Computed values

Ti<sub>2</sub>HfN<sub>3</sub> (C2/c, monoclinic) / SCAN (remark: doubtful: it includes the strain energy of another functional's geometry) / heat of formation: -1.96 eV per atom
MoTi (Cmmm, orthorhombic), (100) facet, 11.1 Å film / DFT-LDA (remark: doubtful) / DOS at the Fermi level: 1.320 states/eV per atom
ordered Sc<sub>0.5</sub>Al<sub>0.5</sub>N (P4/mmm, tetragonal), (110) facet, 8.6 Å film / GGA-PBEsol / ⟨d<sub>NN</sub>⟩: 2.063 Å / extent of the slab's atomic coordinates along the surface normal: 6.544 Å / shortest interatomic distance: 1.967 Å
alpha-Al<sub>2</sub>O<sub>3</sub> (R-3c, rhombohedral) / GGA-PBE / average volume per atom: 8.7 Å3/atom; vs observed: volume = 8.47 Å³/atom (diffraction)